DFT results

At the MS-B86bl level, a (1 0 0)-oriented surface of Y₃BiTe₂ in C2/m (film 12.3 angstroms in thickness) shows a calculated electronic band gap of 0.0 eV. According to HISS, a (100)-oriented film of V₃Ga₂ (thickness t ≈ 10 Å) has a calculated electronic band gap of 0.0 eV. In the lab, bulk Mg2Si (Fm-3m) shows a band gap of 0.77 eV (extrapolated to 0 K). According to HSE06@PBE, a (1 1 1)-oriented surface of cubic Mg₂Si (film 11.0 angstroms in thickness) has a calculated electronic band gap of 1.0 eV. At the HISS level, a (100)-oriented film of SrMg₂Ir₂ (slab thickness of about 11 Å, indexed in the ordered cell, Ir atoms nearest the surface replaced with Co) shows a calculated electronic band gap of 0.0 eV. At the HSE12s level, a (1 0 0)-oriented surface of SrIr₂SnSb in P4/nmm (film 4.4 angstroms in thickness) shows a calculated electronic band gap of 0.0 eV. According to HSE12, the (010) surface of Ga2Ge2O7 in C2/m (4.3 Å film) has a calculated electronic band gap of 4.3 eV. According to HSE, tetragonal Heusler FeRh₂Sn has a calculated electronic band gap of 0.0 eV. At the HSE level, a (110)-oriented film of TiTe₄ (thickness of about 14 Å, with substitution of the outermost Te by Se) shows a calculated electronic band gap of 0.0 eV. According to vdW-DF3-opt2, a (1 1 0)-oriented surface of YSc₂In₂N₅ in I4/mmm (film 7.0 angstroms in thickness) has a calculated electronic band gap of 0.2 eV. At the HISS level, a (1 1 0)-oriented surface of YRhGe in Pnma (film 5.4 angstroms in thickness) shows a calculated electronic band gap of 0.0 eV. At the HSEsol level, a (112̄0)-oriented surface of CsClF₆ in R3̄m (film 14.3 angstroms in thickness) shows a calculated electronic band gap of 4.1 eV. According to HSE, a (1 1 1)-oriented surface of Ir₂Si in Fm3̄m (film 12.9 angstroms in thickness) has a calculated electronic band gap of 0.0 eV. According to GGA-PBEsol, a (0001) film of Ir4Co (about 11 Å thick ({111} on the underlying cubic axes)) has a calculated electronic band gap of 0.0 eV. At the HSE level, SnHg₃Se₄ in Pmn2₁ shows a calculated electronic band gap of 1.2 eV. At the HSE level, a (1 1 0)-oriented surface of ordered PdIn₀.₅Ga₀.₅ in P4/mmm (film 6.5 angstroms in thickness) shows a calculated electronic band gap of 0.0 eV. According to HSE12, NbSe₂I₂ in C2/m has a calculated electronic band gap of 2.1 eV. According to HSE12, ordered CdSe₀.₅S₀.₅ in Pmc2₁ has a calculated electronic band gap of 2.1 eV. According to GGA-PBEsol, a (112̄0)-oriented surface of BaZnAl₂ in R3̄m (film 8.6 angstroms in thickness) has a calculated electronic band gap of 0.0 eV. According to HISS, a (112̄0)-oriented surface of MgLuAlO₄ in R3m (film 8.4 angstroms in thickness) has a calculated electronic band gap of 5.6 eV. As measured, GdPdBi (F-43m) has a band gap of 0.08 eV (polycrystal, Arrhenius slope of high-temperature resistivity). At the PBEsol+SOC level, half-Heusler GdPdBi shows a calculated electronic band gap of 0.0 eV. In experiments on bulk PdIn (B2, Pm-3m), the band gap is 0 eV (a metal, no gap). According to GGA-PBEsol, the (001) surface of PdIn in P213 (10.4 Å film) has a calculated electronic band gap of 0.0 eV. At the mBEEF level, a (0 1 0)-oriented surface of Mg₃LaY₂Ir₃ in Amm2 (film 6.3 angstroms in thickness) shows a calculated electronic band gap of 0.0 eV. In experiments on bulk YTaO4 (C2/c), the band gap is 5.0 eV (transmittance). At the HSE level, a (1 1 0)-oriented surface of M-YTaO₄ (film 14.2 angstroms in thickness) shows a calculated electronic band gap of 5.2 eV. According to GGA-PBEsol, a (1 1 0)-oriented surface of In₅AlAs₃Sb₃ in Amm2 (film 8.2 angstroms in thickness) has a calculated electronic band gap of 0.0 eV. According to HLE17, the (0001) surface of TiMo4 in R-3m (4.5 Å film) has a calculated electronic band gap of 0.0 eV. According to mBEEF, a (101̄0)-oriented film of CaZnPb (thickness t ≈ 12 Å) has a calculated electronic band gap of 0.0 eV. At the GGA-PBEsol level, a (1 1 0)-oriented surface of Y₂CuO₄ in Cmce (film 12.3 angstroms in thickness) shows a calculated electronic band gap of 0.0 eV. At the r2SCAN-L level, CaRuGa₂ in Pnma shows a calculated electronic band gap of 0.0 eV. According to HSE, a (1 0 0)-oriented surface of Rh₄Zn₃Sb in I4/mmm (film 8.6 angstroms in thickness) has a calculated electronic band gap of 0.0 eV. At the HSE level, an isolated sheet of Sn₂InSbTe₅ in Cmc2₁ (2L) shows a calculated electronic band gap of 1.2 eV. According to HSE, the (11-20) surface of ZnSn2Bi in R3m (8.7 Å film) has a calculated electronic band gap of 0.0 eV. At the LDA level, ZrNi₅Al₄ in P4/mmm shows a calculated electronic band gap of 0.0 eV.